DFT results

Cs₂MgSiS₄ in C2, monoclinic
functional: GGA-PBE
net magnetization: 0.00 Bohr magnetons per atom

Hf₂Si₂SeS in P4/nmm, tetragonal
functional: r²SCAN
net magnetization: 0.00 Bohr magnetons per atom

MnNi₃N in Pmmm, orthorhombic
functional: r²SCAN+rVV10
atomic volume: 10.4 Å3/atom

Ta3B8 in P6/mmm
functional: r²SCAN
net magnetization: 0.00 Bohr magnetons per atom

Sr2CrOsO6 in P4/mbm
functional: r²SCAN+U
atomic volume: 11.9 Å3/atom

LiRhPtAl₄ in P4/mmm, tetragonal
functional: GGA-PBE
net magnetization: 0.00 Bohr magnetons per atom

PTeCl in P6₃mc, hexagonal
functional: r²SCAN+D4
atomic volume: 25.0 Å3/atom

Ba2Mg17 in R-3m
functional: r²SCAN
net magnetization: 0.00 Bohr magnetons per atom

Ti3Sn in Pm-3m
functional: GGA-PBE
atomic volume: 18.1 Å3/atom

Ag2Te in P63/mmc
functional: GGA-PBE
ΔHf: 0.09 eV/atom
observed: Ag2Te (P21/c): formation enthalpy -37.3 kJ/mol

Sr₂FeSnO₆ in P4/mmm, tetragonal
functional: r²SCAN
ΔHf: -2.34 eV/atom

Li2BeF4 in Fd-3m
functional: an optimally tuned hybrid
theoretical VBM–CBM gap: 15.27 eV

ScAl₄CON₃ in R3m, rhombohedral
functional: r²SCAN
atomic volume: 10.9 Å3/atom

Sr₃Pb₂Ta₄O₁₅ in P3̄c1, trigonal
functional: HSE
ΔHf: -2.76 eV/atom

Li3P7 in Pnma
functional: a learned potential, on a structure that the potential relaxed and DFT didn't
MLIP-relaxed volume (no DFT relaxation): 20.15 Å3/atom
E_f (MLIP energy and geometry, not DFT-relaxed): -0.377 eV/atom
ΔE_MLIP vs. competing phases (MLIP-relaxed, not DFT-relaxed): 43 meV/atom

Na₂ZnF₄ in Pbam, orthorhombic
functional: r²SCAN
ΔHf: -2.83 eV/atom

Ac₂MnFeO₆ in P1̄, triclinic
functional: HSE
theoretical VBM–CBM gap: 2.41 eV

Ba₂PtH₆ in I4/mmm, tetragonal
functional: HSE
theoretical smallest direct gap: 2.04 eV
D_calc: 5.90 g/cm3
energy above the convex hull of competing phases: 78 meV/atom

VMnNi6 in Cmmm
functional: r²SCAN+rVV10
net magnetization: 0.49 Bohr magnetons per atom

AsHBr₂ in P2₁, monoclinic
functional: HSE
theoretical VBM–CBM gap: 3.59 eV

Ti₂IrSi in Fm3̄m, cubic
functional: r²SCAN
ΔHf: -0.53 eV/atom

HgAl2Te4 in I-42m
functional: HSEsol
ΔHf: -0.48 eV/atom

SrEuNb₂O₆ in Imm2, orthorhombic
functional: r²SCAN
net magnetization: 0.69 Bohr magnetons per atom

CoRhPd6 in Fm-3m
functional: r²SCAN
D_calc: 11.44 g/cm3
energy above the convex hull of competing phases: 44 meV/atom
atomization energy per atom: 4.32 eV/atom
DOS at the Fermi level: 1.11 per eV per atom